Calculated properties

| Formula | Space group | Case | Functional | Remark | Result | expt. |
|---|---|---|---|---|---|---|
| InGaAl₅P₇ | R3m | - | revPBE0 | - | theoretical VBM–CBM gap 2.56 eV | - |
| Hf<sub>4</sub>CN<sub>3</sub> | C2/c | +1.5% shear deformation between [010] and [100] | LAK | - | density of electronic states g(E) within roughly 0.4 eV on either side of the Fermi level 0.251 states/eV per atom | - |
| Hf<sub>2</sub>PdP | Cmcm | - | SevenNet-l3i5 (machine-learned potential) | without LO-TO splitting | top zone-centre optical mode 393 cm^-1 | - |
| MgAs<sub>2</sub>O<sub>6</sub> | P-31m | - | MACE-MPA-0 (machine-learned potential) | - | B<sub>0</sub> 130 GPa | - |
| ScRuCuSn | F-43m | - | PET-OMat-S (machine-learned potential) | - | formation energy per atom -0.32 eV atom⁻¹ | - |
| Zr<sub>5</sub>Te<sub>4</sub> | I4/m | biaxially strained by -4.5% in the (001) plane, cell otherwise fixed | PBEsol | - | density of electronic states g(E) within roughly 0.2 eV on either side of the Fermi level 0.541 states/eV per atom; energy difference ΔE with respect to the unstrained lattice 61.69 meV atom⁻¹; half-trace of the in-plane stress tensor (compression negative) -9.691 GPa | - |
| BaPbTi<sub>2</sub>O<sub>6</sub> | Amm2 | - | r²SCAN | - | harmonic average of the effective mass of holes over crystal directions 0.777 m0 | - |
| MnCu<sub>14</sub>Sn | P4/mmm | in the MnNi<sub>14</sub>Sn lattice | HSE06 | - | theoretical VBM–CBM gap 0.00 eV | - |
| ordered Cs<sub>0.5</sub>K<sub>1.5</sub>S | P-4m2 | - | SevenNet-0 (machine-learned potential) | - | C<sub>44</sub> 2.12 GPa; Poisson's ratio from the Hill-averaged bulk and shear moduli 0.373; polycrystalline longitudinal elastic wave velocity v<sub>l</sub> 3.123 km/s; transverse sound velocity v<sub>t</sub> of the polycrystalline aggregate 1.404 km/s; Debye characteristic temperature from elastic data 140.6 K | - |
| ordered CdS<sub>0.6</sub>Se<sub>0.2</sub>Te<sub>0.2</sub> | R3m | - | PBEsol | - | formation energy per atom -0.45 eV atom⁻¹ | - |
| WTa2Al8 | C2/m | - | r²SCAN | - | crystallographic density D<sub>x</sub> 7.420 g cm⁻³; mean nearest-neighbor separation 2.684 Å; a-axis length 9.290 Å; lattice constant b 3.781 Å; c-axis length 9.927 Å; β angle of the conventional unit cell 102.1 deg | - |
| PtN2 | Pa-3 | +1% uniaxial strain along [001] | HSE06 | doubtful | harmonic average of the effective mass of holes over crystal directions 0.278 m0 | - |
| Sn<sub>3</sub>S<sub>4</sub>Te<sub>2</sub> | P3m1 | - | r²SCAN | doubtful: it includes the strain energy of another functional's geometry | formation energy per atom -0.31 eV atom⁻¹ | - |
| YGaI2Cl2 | P-1 | +1% biaxial strain in the (001) plane | HSE06 | doubtful | CBM effective mass 1.28 m0 | - |
| ordered Pt<sub>3</sub>In<sub>0.5</sub>Al<sub>0.5</sub> | P4/mmm | - | MACE-MPA-0 (machine-learned potential) | without LO-TO splitting | top zone-centre optical mode 224 cm^-1 | - |
| Ca<sub>2</sub>C | Fm-3m | - | PBEsol | - | Poisson's ratio from the Hill-averaged bulk and shear moduli 0.274; polycrystalline longitudinal elastic wave velocity v<sub>l</sub> 6.206 km/s; transverse sound velocity v<sub>t</sub> of the polycrystalline aggregate 3.463 km/s; Debye characteristic temperature from elastic data 422.6 K | - |
| ordered In<sub>0.75</sub>Al<sub>0.25</sub>Sb | P2/m | +2.4% shear deformation between [100] and [010] | HSE06 | - | theoretical VBM–CBM gap 0.00 eV | - |
| ScRuZn<sub>5</sub> | P4/mmm | (001) biaxial strain, ε = +1.2% | MACE-MPA-0 (machine-learned potential) | doubtful: it relaxed to a cell whose proportions differ from the given one's by over 8% | energy difference ΔE with respect to the unstrained lattice 0.903 meV atom⁻¹; half-trace of the in-plane stress tensor (compression negative) 0.713 GPa | - |
| Li2MoS4 | Fd-3m | - | PBEsol | - | Voigt–Reuss–Hill shear modulus 16.85 GPa; E<sub>Hill</sub> 43.73 GPa; C<sub>11</sub> 62.83 GPa; C<sub>12</sub> 22.64 GPa; C<sub>44</sub> 14.97 GPa | - |
| RuNi3Co2 | P3m1 | - | rSCAN | - | density of electronic states g(E) within roughly 0.2 eV on either side of the Fermi level 1.142 states/eV per atom; electron spin polarization in an energy window around E<sub>F</sub> -53.34 %; largest atomic spin magnetic moment 2.054 Bohr magnetons | - |
| ordered Ga<sub>0.5</sub>Al<sub>0.5</sub>Sb<sub>0.5</sub>As<sub>0.5</sub> | Pmm2 | - | LC-ωPBE | - | theoretical VBM–CBM gap 5.00 eV | - |
| TiMo<sub>2</sub>S<sub>6</sub> | P-31m | - | PET-OMat-S (machine-learned potential) | doubtful: it includes the strain energy of another functional's geometry | formation energy per atom -0.82 eV atom⁻¹ | - |
| MgPbSnTe3 | P3m1 | - | PBEsol | - | B<sub>0</sub> 47 GPa | - |
| LuGe<sub>3</sub> | Cmcm | - | r²SCAN | - | Debye characteristic temperature from elastic data 331.8 K | - |
| WCu7 | Fm-3m | on the lattice of WCo7 | HSE06 | - | magnetization M 0.35 μB/atom | - |
| BaCa<sub>5</sub>O<sub>6</sub> | C2/m | biaxially strained by +3% in the (001) plane, cell otherwise fixed | r²SCAN | doubtful | CBM effective mass 0.58 m0 | - |
| AgCuHgSiS<sub>4</sub> | I-4 | - | HSE06 | - | atomic volume 20.9 Å3/atom | - |
| ordered Zr<sub>0.5</sub>Ti<sub>0.5</sub>N | C2 | (010) biaxial strain, ε = -3% | r²SCAN | - | density of electronic states g(E) within roughly 0.4 eV on either side of the Fermi level 0.371 states/eV per atom; energy difference ΔE with respect to the unstrained lattice 35.13 meV atom⁻¹; half-trace of the in-plane stress tensor (compression negative) -18.25 GPa | - |
| 1T-VS2 | P-3m1 | at 3 GPa | LDA | - | atomic volume 14.9 Å3/atom | - |
| Sr2La2CuAgO8 | Amm2 | - | PBEsol+DMFT | doubtful: the run may have ended in a false, metastable or unconverged electronic or spin state | largest long-lived d-shell local moment in the paramagnetic state 0.001 Bohr magnetons; maximum short-time (τ = 0) d-shell moment 0.412 Bohr magnetons | - |
| WSe2 | P-6m2 | at 2 GPa | HSE06 | - | theoretical VBM–CBM gap 1.44 eV | WSe2 (2H, P63/mmc) at ambient pressure: band gap = 1.2 eV |
| Si<sub>2</sub>HCl<sub>5</sub> | P2<sub>1</sub>/c | at p = 1.5 GPa | vdW-DF2 | - | harmonic average of the effective mass of holes over crystal directions 2.371 m0 | - |